Calculated properties

Pb2GaHg2Pt (R-3m, #166), (11-20) slab, thickness t = 7.1 Å
functional: GGA-PBEsol
electron work function: 4.1 eV

ZrTi2CN2 (P3m1, #156)
functional: LDA
remark: doubtful: it includes the strain energy of another functional's geometry
formation enthalpy: -1.9 eV per atom

Fe2Mn (P-3m1, #164)
functional: MEAM (force field)
single-crystal elastic constant C44: 62.99 GPa
Poisson's ratio (Voigt–Reuss–Hill average): 0.277
polycrystalline longitudinal elastic wave velocity vl: 5.685 km/s
polycrystalline transverse sound velocity: 3.159 km/s
Debye temperature from elastic wave velocities: 458.6 K

BiSi2TaO8 (I-4m2, #119), (1 0 0) slab, thickness t = 10.3 Å
functional: TPSS
calculated Eg (direct): 2.444 eV

AlGa2In3P6 (P3m1, #156), neutral Al-on-In antisite defect (site 3 of 3), 36-atom cell, μi = μi(pure element)
functional: SevenNet-l3i5 (machine-learned potential)
defect formation energy: -1.0 eV

Pb4SO3, freestanding sheet
functional: HSE06@PBE
ionisation energy: 5.1 eV

ZrTiSi4 (F222), (110) surface, 6.4 Å film
functional: r²SCAN
remark: doubtful: it includes the strain energy of another functional's geometry
surface energy per unit area: 2.0 J/m^2

Ge2SiC (P3m1, #156), (11-20) slab, thickness t = 9.0 Å
functional: GGA-PBE
remark: doubtful
density of electronic states g(E) within roughly 0.2 eV on either side of the Fermi level: 0.087 states/eV per atom

Zr3CN2 (Immm, #71), (0 1 0) slab, thickness t = 6.9 Å
functional: GGA-PBEsol
surface energy per unit area: 1.7 J/m^2

AlSb (F-43m, #216), (1 1 0) slab, thickness t = 13.1 Å
functional: RPBE+D3
remark: doubtful: it includes the strain energy of another functional's geometry
surface energy per unit area: 0.7 J/m^2

ordered K0.25Rb0.75CdCl3 (Im-3m, #229)
functional: MACE-MPA-0 (machine-learned potential)
atomic volume: 30 A^3/atom

SnZrSe4 (I-4, #82)
functional: GGA-PBEsol
effective mass of electrons: 0.67 m_0

BiSeBr (Pnma, #62)
functional: r²SCAN
atomic volume: 32 A^3/atom

1T-HfSe2 (P-3m1, #164), freestanding sheet, N = 4 layers
functional: PBE+D3(BJ)
ionisation energy: 5.4 eV

ordered Mg0.25Cd0.25Zn0.375Hg0.125Te (Cm, #8)
functional: GGA-PBEsol
mixing enthalpy with respect to Pmm2 MgCdHg2Te4 and Pmm2 MgCdZn2Te4: 0.891 meV atom⁻¹

ordered CuGa0.5Al0.5O2 (P-3m1, #164), (10-10) slab, thickness t = 5.0 Å
functional: GGA-PBEsol
surface energy per unit area: 0.9 J/m^2

Pd2CoFe (Pmmm, #47), (1 1 0) slab, thickness t = 4.4 Å
functional: r²SCAN
remark: doubtful: it includes the strain energy of another functional's geometry
surface energy per unit area: 1.7 J/m^2

InAl2Sc3N6 (Cm, #8)
functional: GGA-PBEsol
hole eff. mass (directional harmonic avg.): 0.357 m_0
mixing enthalpy with respect to Cm ScInN2 and Cm ScAlN2: 13.05 meV atom⁻¹

chalcopyrite CuGaTe2 (I-42d), Zn substituting for Cu, under +1.6% of biaxial strain in the (001) plane, 1 in 8
functional: GGA-PBE
lattice constant a: 6.193 Å
c-axis lattice parameter: 12.10 Å
average distance from the dopant site to its 4 nearest neighbors: 2.694 Å
per-atom volume change ΔV/V0: 1.282 %

orthorhombic GeS (Pnma, #62), freestanding sheet, N = 3 layers
functional: rev-vdW-DF2
ionisation energy: 5.1 eV
experiment: GeS (orthorhombic layered, Pnma): ionisation energy = 5.74 eV (XPS)

ordered AlSe0.5S0.5 (Pmn21, #31), (1 0 0) slab, thickness t = 5.6 Å
functional: PBE0@PBE
ionisation energy: 5.8 eV

B4AlNSb4 (Cm, #8)
functional: revTPSS
calculated energy of the lowest unoccupied state relative to the highest occupied state: 0.000 eV

9R Li (R-3m), neutral Li vacancy (site 2 of 2), 48-atom cell, from the pure elements
functional: MACE-MPA-0 (machine-learned potential)
defect formation energy: 0.6 eV

InSc6YN8 (Cmmm, #65), neutral vacant N site (next to 1 In, 4 Sc and 1 Y), 32-atom cell, μi = μi(pure element)
functional: PET-OMat-S (machine-learned potential)
defect formation energy: 2.7 eV

LiTaO3 (C2/m)
functional: r²SCAN
formation enthalpy: -2.9 eV per atom
experiment: LiTaO3 (rhombohedral, R3c): formation enthalpy = -1416 kJ/mol (powder, 298 K, oxide melt solution calorimetry with thermochemical cycle)

Sb2Se3 (Pnma, #62)
functional: PBEsol+D3
calculated Eg (direct): 0.792 eV
experiment: smallest direct gap = 1.17 eV (orthorhombic, 298 K)

VMoTe4 (Pmma, #51)
functional: rev-vdW-DF2
formation enthalpy: -0.3 eV per atom

ordered W0.25Mo0.75S2 (Imm2, #44), Bi incorporated on the Mo sublattice (site 1 of 2), 1 out of 6
functional: r2SCAN+D3(BJ)
lattice constant a: 3.272 Å
b-axis length: 24.35 Å
c-axis lattice parameter: 5.684 Å
average distance from the dopant site to its 6 nearest neighbors: 2.611 Å
per-atom volume change ΔV/V0: 5.493 %

HfZrTiSiO8 (I-4m2)
functional: MACE-MPA-0 (machine-learned potential)
bulk modulus B: 199 GPa

Sn2TiS4Se2 (Cm, #8), Cl incorporated on the Se sublattice (next to 1 Sn and 2 Ti), with 16.7% chlorine
functional: PBE+D3(BJ)
lattice constant a: 13.19 Å
b-axis length: 3.622 Å
c-axis lattice parameter: 8.740 Å
average distance from the dopant site to its 3 nearest neighbors: 2.697 Å
per-atom volume change ΔV/V0: 0.543 %

Ga2CoMn (I4/mmm, #139), neutral Ga-on-Mn antisite defect, 32-atom cell, μi = μi(pure element)
functional: GGA-PBEsol
defect formation energy: 0.7 eV

Ga3Cs4BSe12 (P1, #1)
functional: GGA-PBE
formation enthalpy: -0.7 eV per atom